Computed values

Q: What does r2SCAN give for Ta4ZrNbC2N4 [Cm, #8]?
A: The average distance between Nb and its 6 nearest neighbours is 2.219 Å and the average distance between Zr and its 6 nearest neighbours is 2.253 Å.

Task: estimate the PBEsol+D3(BJ) result for BaMgSe2 [Cm].
Answer: V/N 26 Å³ per atom

Task: estimate the PBEsol result for CuCNO [P63mc, #186].
Answer: average electron effective mass 0.63 mₑ

Task: estimate the HISS result for Ti3Ag [Pm-3n, #223] (ε_biax = -3% in the (001) plane, all other strains zero).
Answer: theoretical bandgap 0.0 eV

Q: What does HISS give for D1a WNi4?
A: The theoretical bandgap is 0.0 eV.

Q: What does PBEsol give for Ba2SrO3 [Cmcm]?
A: The ε_s is 22.

Q: What does HISS give for ZrPtAg [I4mm]?
A: The compression modulus is 157 GPa.

Task: estimate the SCAN result for HfRu2Si2 [I4/mmm, #139].
Answer: average DOS within approximately ±0.2 eV of the Fermi level 0.302 states/eV per atom

Q: What does WC give for PtNi2Si2 [P4/mbm, #127]?
A: The average DOS within approximately ±0.2 eV of the Fermi level is 0.163 states/eV per atom.

Q: What does r2SCAN give for MoHgInF6 [P312, #149] (remark: doubtful: two programs disagree under PBEsol)?
A: The maximum local spin moment is 0.642 μ_B.

Q: What does HSE06 give for ordered GaAs0.4Sb0.6 [R3m, #160]?
A: The ΔH_f is -0.3 eV/atom.

Task: estimate the PBEsol result for Ti5Co [Cmmm].
Answer: ΔH_f -0.1 eV/atom

Q: What does PET-OMat-S (machine-learned potential) give for CsRbK2ZnSb2 [R3m]?
A: The VRH shear modulus G is 2.68 GPa, the aggregate Young's modulus Y (VRH) is 7.41 GPa, the stiffness matrix element C11 is 18.37 GPa, the stiffness matrix element C12 is 5.32 GPa, the stiffness matrix element C13 is 6.06 GPa and the stiffness matrix element C33 is 22.92 GPa.

Task: estimate the B3PW91 result for KLiO [P4/nmm, #129].
Answer: theoretical direct band gap 5.285 eV

Q: What does r2SCAN+D3(BJ) give for TaSnS3Se [P3m1, #156] (remark: without LO-TO splitting)?
A: The highest Γ-point phonon frequency is 375 cm-1.

Q: What does LDA give for CaCu2SiS4 [I-42m, #121]?
A: The V/N is 19 Å³ per atom.

Q: What does PBEsol give for MgRhZn [Imma, #74]?
A: The wavenumber of the lowest-lying optical phonon at the Brillouin zone centre (negative if imaginary) is 53.08 cm-1, the electron-phonon coupling strength λ is 0.260 and the conduction-electron mean free path at 300 K is 13.44 nm.

Q: What does r2SCAN+rVV10+SOC give for LaLuCo2Si2 [Imma]?
A: The average DOS within approximately ±0.4 eV of the Fermi level is 0.471 states/eV per atom.

Task: estimate the MN12-L result for MoV2N [P4/nmm, #129].
Answer: average DOS within approximately ±0.2 eV of the Fermi level 0.591 states/eV per atom

When unstrained KNbO3 (P4mm) is measured, the volume is 12.98 Å³/atom (diffraction).
Q: What does r2SCAN give for KNbO3 [P4mm] (-1% uniaxial strain along [001])?
A: The V/N is 13 Å³ per atom.

Q: What does SevenNet-l3i5 (machine-learned potential) give for Hf3Ni2Cu [P4/mmm, #123]?
A: The wavenumber of the lowest-lying optical phonon at the Brillouin zone centre (negative if imaginary) is 46.93 cm-1.

Task: estimate the LDA result for In2B3P5 [Imm2, #44].
Answer: average DOS within approximately ±0.2 eV of the Fermi level 0.080 states/eV per atom

Q: What does PBEsol give for In5PAs2Sb2 [C2/m, #12]?
A: The wavenumber of the lowest-lying optical phonon at the Brillouin zone centre (negative if imaginary) is 42.73 cm-1.

Task: estimate the HSE06 result for IrRhAgGa [F-43m, #216].
Answer: compression modulus 208 GPa

Task: estimate the WC result for Y2Pt2Cu [Immm, #71] (remark: doubtful: the average over energy may be far from the value at the Fermi level itself, and can even change the other way).
Answer: average DOS within approximately ±0.2 eV of the Fermi level 0.563 states/eV per atom

Task: estimate the r2SCAN result for Sr3Ag2Zn2P4 [P-3m1].
Answer: V/N 22 Å³ per atom

Q: What does r2SCAN give for Rb2AuBr [R-3m, #166] (using the Rb2AuCl cell parameters)?
A: The ε_s is 5.

Task: estimate the HSE06+D3 result for Mg2Al2Te4Se [P-3m1, #164] (uniaxial strain ε = +1% along [1-100]) (remark: doubtful: the cell may not be fully relaxed; without LO-TO splitting).
Answer: highest Γ-point phonon frequency 420 cm-1

Q: What does r2SCAN give for BaIn2O4 [P6322]?
A: The frequency of the highest optical mode at Γ in the computed cell is 829.2 cm-1.

Task: estimate the r2SCAN+SOC result for CsNa2SbSe4 [I-42m].
Answer: V/N 34 Å³ per atom

Task: estimate the PBEsol result for CsKScBiTe4 [P2/m, #10].
Answer: mean clamped-ion dielectric constant 9.880 and direction-averaged n(0) 3.143

Q: What does PBEsol give for NbRu2Mo5 [I4/mmm, #139]?
A: The stiffness matrix element C33 is 357.7 GPa, the stiffness matrix element C44 is 101.9 GPa, the Poisson's ratio from the Hill-averaged bulk and shear moduli is 0.354, the v_L (polycrystal) is 6.090 km s⁻¹, the isotropic aggregate V_S is 2.895 km s⁻¹ and the Θ_D (elastic) is 392.1 K.